First-principles data

We ran optB88-vdW on Laves phase Bi<sub>2</sub>Rb and found that its mean atomic volume is 37.1 Å^3/atom. When malayaite (SnCaSiO<sub>5</sub>) is calculated with DFT-LDA, the unit cell dimension a is 6.599 angstrom, the unit-cell edge length b is 8.833 angstrom, the c is 7.082 angstrom and the lattice angle β is 113.29 degrees. In the lab, it shows a = 6.668 Å (X-ray diffraction, on the paper's own axes). When osbornite (TiN) is calculated with B3LYP, the unit cell dimension a is 4.248 angstrom. Experimentally, it has a = 4.241 Å (powder, diffraction database). We ran LAK on sodium bromate (NaBrO3) (P2_13, no. 198) and found that its unit cell dimension a is 6.629 angstrom. When it is measured, a = 6.72 Å (G0_1 (NaClO3 type), diffraction). When C15 Ni<sub>2</sub>Sc is calculated with revPBE, the spin contribution to the Sc magnetic moment is 0.00 Bohr magnetons and the spin contribution to the Ni magnetic moment is 0.00 Bohr magnetons. When rocksalt PbSe is calculated with BEEF-vdW (remark: too near zero to be told from an imaginary frequency; without LO-TO splitting), the top zone-centre optical mode is 15 1/cm. When it is measured, the zone-centre TO phonon is 44 cm⁻¹ (300 K). We ran BLYP on rocksalt SrO and found that its ε<sub>s</sub> is 21.1. When SrO (Fm-3m) is measured, the static permittivity is 13. When dolomite CaMgC<sub>2</sub>O<sub>6</sub> (#148) is calculated with r²SCAN+D3, the electronic contribution to the dielectric constant is 2.67. We ran MS2 on crocoite (CrPbO<sub>4</sub>) and found that its orientation-averaged shear modulus G is 21.0 GPa, its Young's modulus (isotropic average) is 54.9 GPa, its isotropic transverse contraction ratio is 0.304, its stiffness matrix element C11 is 107 GPa, its stiffness matrix element C12 is 18.8 GPa and its stiffness matrix element C13 is 32.1 GPa. We ran vdW-DF2 on orthorhombic PtSi and found that its formation energy per atom is -0.42 eV/atom. When it is measured, the formation enthalpy is -120 kJ/mol (298.15 K). When delafossite CrCuO<sub>2</sub> is calculated with SCAN, the orientation-averaged shear modulus G is 63.9 GPa, the Young's modulus (isotropic average) is 171 GPa, the isotropic transverse contraction ratio is 0.340, the stiffness matrix element C11 is 249 GPa, the stiffness matrix element C12 is 83.2 GPa and the stiffness matrix element C13 is 140 GPa. When CrCuO2 (R-3m) is measured, the C11 is 242 GPa (experimental value quoted from Aktas et al.). When RhSb<sub>3</sub> (#204) is calculated with r²SCANh, the incompressibility is 101 GPa. In the lab, it shows a bulk modulus of 95 GPa (skutterudite). We ran AM05 on Nd<sub>2</sub>Te<sub>3</sub> (#62) and found that its unit cell dimension a is 12.221 angstrom, its unit-cell edge length b is 4.374 angstrom and its c is 11.771 angstrom. In experiments on Nd2Te3 (Pnma), a = 12.186, b = 4.387, c = 11.869 Å (153 K, diffraction, on the paper's own axes). When K2Ca(CO3)2 (R-3m) is calculated with BLYP, the mean atomic volume is 14.9 Å^3/atom. As measured, it has a volume of 13.80 Å³/atom (diffraction). When CdCl2-type CoCl2 (R-3m) is calculated with vdW-DF-cx, the mean atomic volume is 19.9 Å^3/atom. When it is measured, the volume is 21.09 Å³/atom (diffraction). We ran PBE+D3 on CrF2 (P21/c) (remark: D3 may have made this false) and found that its spin contribution to the Cr magnetic moment is 3.00 Bohr magnetons. When CrF2 (P21/c) is measured, the ordered moment is 3.96 μB (distorted rutile, for Cr). When alpha-MnS (#225) is calculated with PBE+U, the mean atomic volume is 18.4 Å^3/atom. Experiment gives it a volume of 17.82 Å³/atom (diffraction). When BiVO<sub>8</sub>Se<sub>2</sub> (#14) is calculated with r²SCAN, the mean atomic volume is 13.9 Å^3/atom. In the lab, it shows a volume of 13.71 Å³/atom (293 K, diffraction). We ran HSE on EuK<sub>2</sub>SiSe<sub>5</sub> (#14) and found that its formation energy per atom is -1.22 eV/atom. When C14 ZrAl2 (P63/mmc) is calculated with revPBE+D3, the mean atomic volume is 16.9 Å^3/atom. We ran RPBE on CrBr<sub>3</sub> (#148) (remark: it relaxed far from the starting structure; without LO-TO splitting) and found that its top zone-centre optical mode is 279 1/cm. In the lab, it shows a highest zone-centre phonon of 278 cm⁻¹ (rhombohedral BiI3 type, single crystal, Raman spectroscopy). We ran PET-OMat (a learned potential that was trained on PBE), at its own relaxed structure and not DFT's on B2 IrZr and found that its mean atomic volume is 18.1 Å^3/atom. Measurements on it find a volume of 18.26 Å³/atom (diffraction). When VErO<sub>4</sub> (#141) is calculated with B3LYP, the mean atomic volume is 13.3 Å^3/atom. Measurements on it find a volume of 13.17 Å³/atom (diffraction). We ran HSE06+D3 on CdNa<sub>2</sub>Ge<sub>2</sub>Se<sub>6</sub> (#9) and found that its calculated direct band gap is 2.48 eV. When 1T-TiTe2 (P-3m1) is calculated with SCAN, the mean atomic volume is 28.1 Å^3/atom. As measured, TiTe2 (P-3m1) has a volume of 26.76 Å³/atom (diffraction). When fcc Ca (Fm-3m) is calculated with RPBE, the mean atomic volume is 44.4 Å^3/atom. In the lab, Ca (Fm-3m) shows a volume of 43.63 Å³/atom (299 K, diffraction). When CeRu2Si2 (I4/mmm) is calculated with SCAN, the net magnetic moment μ is 0.20 μ_B/atom. When 2-MnP4 (P-1) is calculated with HSE, the net magnetic moment μ is 0.00 μ_B/atom. We ran r²SCAN+rVV10 on AlB2-type ScB<sub>2</sub> and found that its unit cell dimension a is 3.139 angstrom and its c is 3.519 angstrom. When ScB2 (P6/mmm) is measured, a = 3.146, c = 3.518 Å (hexagonal). When weissbergite (TlSbS2) (P-1) is calculated with rev-vdW-DF2, the unit cell dimension a is 6.140 angstrom, the unit-cell edge length b is 6.450 angstrom, the c is 11.843 angstrom, the interaxial angle alpha is 102.95 degrees, the lattice angle β is 97.18 degrees and the angle between the a and b axes is 105.41 degrees. Measurements on it find a = 6.123, b = 6.293, c = 11.838 Å (on the paper's own axes). When ZrSiS (#129) is calculated with BLYP (remark: the same as without the splitting, since it is a metal in BLYP), the frequency of the highest optical mode at Γ with LO–TO splitting is 317 1/cm. When NdB<sub>4</sub> (#127) is calculated with B3LYP, the formation energy per atom is -0.57 eV/atom. Experiment gives it a formation enthalpy of -266 kJ/mol (give or take 0.016, at 298 K).